We ran DFT (PBE) on HfTiO<sub>4</sub> (I4<sub>1</sub>/a, no. 88) and found that its net magnetic moment is 0.00 μB/atom.
When Rb<sub>2</sub>SnF<sub>6</sub> (P-3m1, no. 164) is calculated with DFT (r2SCAN), the shear modulus is 15 GPa and the Young's modulus is 38 GPa.
We ran r2SCAN+rVV10 with independent particles and HSE06's gap on tetragonal CsAuI<sub>3</sub> perovskite (gap: HSE06, wavelength: 589, thickness: 500) and found that its electronic permittivity by independent particles is 11.53.
When LaNi<sub>5</sub>P<sub>3</sub> (Cmcm, no. 63) is calculated with hybrid DFT (HSE06), the calculated band gap is 0.00 eV.
We ran DFT (r2SCAN) on KNaCr<sub>2</sub>Te<sub>4</sub> (Imma, no. 74) and found that its largest atomic moment is 3.44 μB, its magnetisation is 0.32 T and its lead of parallel spins over the best other order is 43 meV per magnetic atom.
We ran DFT (r2SCAN) on double perovskite Sr<sub>2</sub>MnUO<sub>6</sub> and found that its density is 6.63 g/cm³, its energy above competing phases is 21 meV/atom and its cohesive energy is 6.04 eV/atom. In experiments on Sr2MnUO6 (P21/c), the density is 6.6 g/cm³ (distorted perovskite, from lattice constant, X-ray).
When Mn3RuH (Cmcm) is calculated with DFT (r2SCAN), the volume is 11.4 Å³/atom.
When B20 CoSi (P213) is calculated with r2SCAN+rVV10, the formation energy is -0.50 eV/atom. In experiments on it, the formation enthalpy is -100.42 kJ/mol.
We ran hybrid DFT (HSE06) on beta-PbO and found that its calculated least direct gap is 3.46 eV. As measured, PbO (P4/nmm) has a smallest direct gap of 2.84 eV (300 K, optical absorption).
When MoCrNi<sub>2</sub>P<sub>4</sub> (P-6m2, no. 187) is calculated with DFT (r2SCAN), the volume is 13.0 Å³/atom.
We ran r2SCAN+rVV10 on (H<sub>3</sub>O)Na<sub>2</sub>(HF)(HF<sub>2</sub>)<sub>2</sub>F (C2/m, no. 12) (orbitals: F H Na O) and found that its calculated excess of a free layer's least direct gap over its band gap is 0.07 eV, its depth of a free layer's highest filled level below the vacuum's is 9.77 eV, its step in the vacuum level across a free layer is 0.00 eV, its calculated excess of a free layer's band gap over the crystal's is 0.16 eV and its net moment of a free layer is 0 μB per nm².
When TmLuF<sub>6</sub> (P-6, no. 174) is calculated with DFT (r2SCAN) (remark: 4f moments left out), the net magnetic moment is 0.00 μB/atom.